First-principles data

HgGaSbSe [R3m, #160] by r2SCAN meta-GGA => energy of formation -0.3 eV/atom
SrIrNi [Imma, #74] by HSE06 hybrid DFT => computed band gap 0.0 eV
MnPdN₂ [I4̄2d, #122] by DFT (PBEsol) => volume 11 Å³/atom
Ga₂Te₅ (digallium pentatelluride) [I4/m, #87] by HSE06 hybrid DFT => computed band gap 1.6 eV; vs experiment: Ga2Te5 (I4/m): smallest direct gap 1.36 eV (film, optical absorption corrected for scattering)
Ga2Al4N3As3 [Cm], +2% uniaxial strain along [010] by DFT (PBEsol) => density of states within about 0.4 eV of the Fermi level 0.112 states/eV per atom, energy relative to the unstrained cell 2.603 meV/atom, uniaxial stress, positive in tension 2.446 GPa
hexagonal cadmium monosulfide, -1% biaxial strain parallel to (101̄0) by DFT (PBEsol) => volume 25 Å³/atom; vs experiment: unstrained CdS (P63mc): volume 25.12 Å³/atom (diffraction)
InGaBi2 [Ama2] by DFT (PBEsol) => energy of formation 0.0 eV/atom
YSc₂Au₃ [P4/mmm, #123] by rev-vdW-DF2 => reflectance at 589 nm 38.67 %, refractive index at 589 nm 1.580, extinction coefficient at 589 nm 1.910, refractive index at 193 nm 1.427, extinction coefficient at 193 nm 2.392
MoCoPt6 [P4/mmm] by PBEsol+DMFT (remark: not the ground state) => largest lasting moment of a d shell in the paramagnet 1.805 μB, largest instantaneous moment of a d shell 1.935 μB
scheelite-type CaMoO4 [I41/a], +2.25% shear strain between [110] and [001] by vdW-DF2 => mean electron mass 2.62 m_e
InCu2Sb [P4/mmm] by rSCAN (remark: doubtful: it includes the strain energy of another functional's geometry) => energy of formation 0.2 eV/atom
Ni5Co2Sn [I4/mmm] by PBEsol+SOC => density of states within about 0.2 eV of the Fermi level 1.033 states/eV per atom, largest spin moment on one atom 1.670 μB, largest orbital moment on one atom, in size 0.082 μB
K₂Li₂MoO₄ [C2/m, #12] by DFT (PBEsol) (remark: without LO-TO splitting) => top optical phonon 602 cm-1
half-Heusler TiPtGe, uniaxial [110] strain of -0.75% by TASK (remark: doubtful) => mean electron mass 0.58 m_e
Sc4S2TeSeCl4 [Cm] by rev-vdW-DF2 (remark: doubtful) => mean electron mass 1.09 m_e
Hg₃Zn₂Se₅ [Cm, #8], uniaxial [100] strain of +2% by DFT (PBEsol) => energy relative to the unstrained cell 2.084 meV/atom, uniaxial stress, positive in tension 1.334 GPa